Compound	Symmetry	Case	Theory	Remark	Result	measured
S3 Sb1 Sc1	Pnma, orthorhombic	-	HSE06+D3	-	volume 22 Å³ per atom	-
wolframite-type NiMoO4	P2/c, monoclinic	-	HSE06	-	calculated band gap 3.5 eV	band gap 1.7 eV (polycrystal, 295 K, optical reflectance edge)
PbSe2O5	C2/c	-	HSE06	-	calculated band gap 3.8 eV	-
Rb1 S3 Sb1	P2_1, monoclinic	-	r²SCAN	-	density 3.28 g/cm³; energy above competing phases 35 meV/atom; cohesive energy 3.09 eV/atom	-
AgZn2AlSe4	I-42m	-	G0W0 with spin-orbit coupling	-	calculated band gap 2.4 eV	-
KCo3Al6P2	P4mm	no spin	r²SCAN	-	volume 16 Å³ per atom	-
TiSnO3 (titanium tin oxide)	R3m, rhombohedral	(10-10) slab	r²SCAN	-	surface energy 0.7 J/m²	-
Ni	Pm-3n, cubic	-	r²SCAN	-	largest atomic moment 0.80 μB; magnetisation 0.77 T; size of the spin polarisation at Fermi level 87 %; lead of parallel spins over the best other order 16 meV per magnetic atom	Ni (Fm-3m): ordered moment 0.62 μB (for Ni, neutron scattering); Ni (fcc, Fm-3m): saturation magnetisation 0.61 T (290 K)
LiInS2	Pna21	-	r2SCAN+rVV10	-	net magnetic moment 0.0 μB per atom	-
Na5Mo2O8(OH)·H2O	P2_1/m, monoclinic	-	HSE06	-	volume 14 Å³ per atom	-
Ti3Ag2N2 (titanium silver nitride)	R-3m, rhombohedral	(0001) slab	r²SCAN	on (0001), O next to Ag, H to Ag and Ti	energy of H2O's fragments side by side in r2SCAN 0.40 eV	-
B33 ZrAl	-	(130) slab	r²SCAN	-	work function 4.1 eV	-
Nd-Ni-Al compound Nd2Ni2Al	Immm, orthorhombic	-	r²SCAN	-	bulk modulus 84 GPa	-
NbSe2	P-62c	-	r2SCAN+rVV10	the magnetic order is undecided	net magnetic moment 0.3 μB per atom	-
L12 TiCo3	-	H interstitial	r²SCAN	-	binding energy of one added H atom 0.10 eV; volume that one added H atom takes up 1.1 Å³; change of the cell's net moment with one H atom added -1 μB; net moment lost on adding one H atom 1.00 μB	-
Ba2PbCeO6	P21/c	(11-2) surface	r²SCAN	-	surface energy 0.9 J/m²	-
Sc3Mo8N16	R-3m	(10-11) surface	r²SCAN	-	surface energy 2.4 J/m²	-
Li2CdSiS4	Pmn21	P on S's site	the study of a defect (r2SCAN, against HSE06's band edges)	-	defect's formation energy in mid-gap, under the growth that favours it 1.44 eV	-
C1 Sb1 Th2	R-3m, rhombohedral	-	r²SCAN	-	net magnetic moment 0.0 μB per atom	-
Al1 As1 Ca2 O6	P2_1/c, monoclinic	neutral vacant O site	r²SCAN	-	change of the net moment by a vacancy 0.00 μB	-
As4 Ba4 O3 Zn5	I-4m2, tetragonal	(114) slab	r2SCAN+rVV10	-	surface energy 0.8 J/m²	-
Ge1 O5 Pb3	Pmc2_1, orthorhombic	-	G0W0 with spin-orbit coupling	-	calculated band gap 3.2 eV	-
Ba3 O8 Sr1	Cmmm, orthorhombic	(100) slab	HSE06, as a correction to r2SCAN+rVV10	from the mean of two faces 0.3 eV apart; the crystal distorts in a learned potential	ionisation energy by HSE06 5.55 eV; electron affinity by HSE06 1.61 eV	-
Sr3LaZr4AsO11	P21	interstitial H	the study of a defect (r2SCAN, against HSE06's band edges)	-	defect's formation energy in mid-gap, under the growth that favours it 1.09 eV	-